Task: estimate the HSE06@PBE result for a sheet of W2SSe3 (+3% uniaxial strain in its plane, at right angles to a shortest lattice vector, other dimensions held).
Answer: calculated VBM–CBM gap 1.9 eV

Task: estimate the DFT (LDA) result for ordered InSe0.5S0.5 (space group P-6m2).
Answer: hole effective mass m_h* harmonically averaged over directions 0.112 m₀

Task: estimate the AM05+U result for ordered Cd0.5Zn0.5S (space group Cm) (-0.5% uniaxial strain along [001]).
Answer: calculated direct band gap 1.673 eV

Task: estimate the DFT-HSE06 result for Bi2O3 (space group R-3c) (on the lattice of Cr2O3).
Answer: calculated VBM–CBM gap 0.0 eV
When unstrained Bi2O3 (P21/c) is measured, the band gap is 2.8 eV (approximate).

Q: What does DFT-PBE give for HfGeSi2O8 (space group Pmmm)?
A: The calculated direct band gap is 1.615 eV.

Q: What does PET-OMat-S (machine-learned potential) give for HfSiGe2 (space group P3m1)?
A: The elastic stiffness constant C11 is 72.75 GPa, the elastic stiffness constant C12 is 34.41 GPa, the elastic stiffness constant C13 is 47.15 GPa, the elastic stiffness constant C33 is 144.6 GPa and the elastic stiffness constant C44 is -62.04 GPa.

Task: estimate the DFT-PBEsol result for NbSF2 (space group P4/mmm) (-4.5% biaxial strain in the (001) plane).
Answer: cell volume per atom 18 Å3/atom

Q: What does PET-OMAD-S (machine-learned potential) give for anatase (TiO2)?
A: The cell volume per atom is 11 Å3/atom.
Experimentally, it has a volume of 11.35 Å³/atom (298 K, diffraction).

Q: What does GFN1-xTB (tight binding) give for ordered Ge0.875Si0.125 (space group P3m1) (+0.5% biaxial strain in the (0001) plane)?
A: The energy relative to the unstrained structure is 0.529 meV per atom and the mean in-plane stress σ_∥ (positive = tensile) is 0.702 GPa.

Task: estimate the PET-OMat-S (machine-learned potential) result for PbCdSe2 (space group P3m1).
Answer: cell volume per atom 35 Å3/atom

Q: What does DFT-PBE give for Cu2MnGeS4 (space group Pmn21) (+4.5% shear strain between [001] and [100])?
A: The mean nearest-neighbour (NN) spacing is 2.297 Å, the distance from copper to the closest atom in its first coordination shell is 2.297 Å and the maximum first-shell Cu–neighbour separation r_max is 2.333 Å.

Q: What does PBE+D3(BJ) give for 1T-HfSe2 (space group P-3m1) (+1.5% biaxial strain in the (0001) plane, other dimensions held)?
A: The mean nearest-neighbour (NN) spacing is 2.681 Å, the distance from hafnium to the closest atom in its first coordination shell is 2.681 Å and the maximum first-shell Hf–neighbour separation r_max is 2.681 Å.

Task: estimate the SevenNet-l3i5 (machine-learned potential) result for Fe2CoPd (space group P4/mmm) (-2.4% uniaxial strain along [001]) (remark: doubtful: it relaxed to a cell whose proportions differ from the given one's by over 8%).
Answer: cell volume per atom 13 Å3/atom

Task: estimate the PET-OMat-S (machine-learned potential) result for cristobalite-type BAsO4 (space group I-4) (-3% biaxial strain in the (001) plane).
Answer: energy relative to the unstrained structure 5.048 meV per atom and mean in-plane stress σ_∥ (positive = tensile) -2.423 GPa

Task: estimate the SevenNet-0 (machine-learned potential) result for Nb7Ti (space group P2/m).
Answer: cell volume per atom 18 Å3/atom

Task: estimate the SevenNet-l3i5 (machine-learned potential) result for Fe3Pd3CoMn (space group Pmm2).
Answer: ΔH_f -0.1 eV/atom

Task: estimate the DFT-PBE result for FeMnY2O6 (space group P-6m2) (remark: not the ground state).
Answer: net magnetization 0.8 Bohr magnetons per atom

Q: What does DFT-PBE give for YPtZn (space group I4mm) (+0.75% shear strain between [001] and [100])?
A: The density of states N(E) averaged over approximately E_F ± 0.2 eV is 0.444 states/eV per atom, the average electron speed at the Fermi level is 5.249 10⁵ m/s, the energy relative to the unstrained structure is 0.003 meV per atom and the σ_shear is 0.243 GPa.

Q: What does rev-vdW-DF2 give for SnBr4 (space group P2_1/c) (at 6 GPa)?
A: The cell volume per atom is 27 Å3/atom.
Experimentally, SnBr4 (P21/c) at ambient pressure has a volume of 38.96 Å³/atom (diffraction).

Q: What does PET-OMat-S (machine-learned potential) give for HfAl2BaO6 (space group P4/mmm)?
A: The cell volume per atom is 11 Å3/atom.

Q: What does rVV10 give for GeTe (space group Ibam)?
A: The calculated VBM–CBM gap is 0.0 eV.
As measured, GeTe (amorphous) has an optical gap of 0.52 eV (298 K, photon energy where absorption coefficient is 100 cm-1).

Q: What does DFT-HSE06 give for 1T-TiS2 (-1% biaxial strain in the (0001) plane) (remark: doubtful: the step to a band edge, which was taken from another method's bands, may not hold here)?
A: The calculated direct band gap is 1.043 eV.

Q: What does DFT-PBEsol give for infinite-layer FeCaO2 (space group P4/mmm)?
A: The density of states N(E) averaged over approximately E_F ± 0.2 eV is 0.456 states/eV per atom, the average electron speed at the Fermi level is 3.773 10⁵ m/s, the spin polarization around the Fermi energy is -56.87 % and the largest atomic spin magnetic moment is 2.558 Bohr magnetons.

Q: What does PBE+D3(BJ) give for Sb2PAsS6 (space group Cm)?
A: The hole effective mass m_h* harmonically averaged over directions is 0.757 m₀.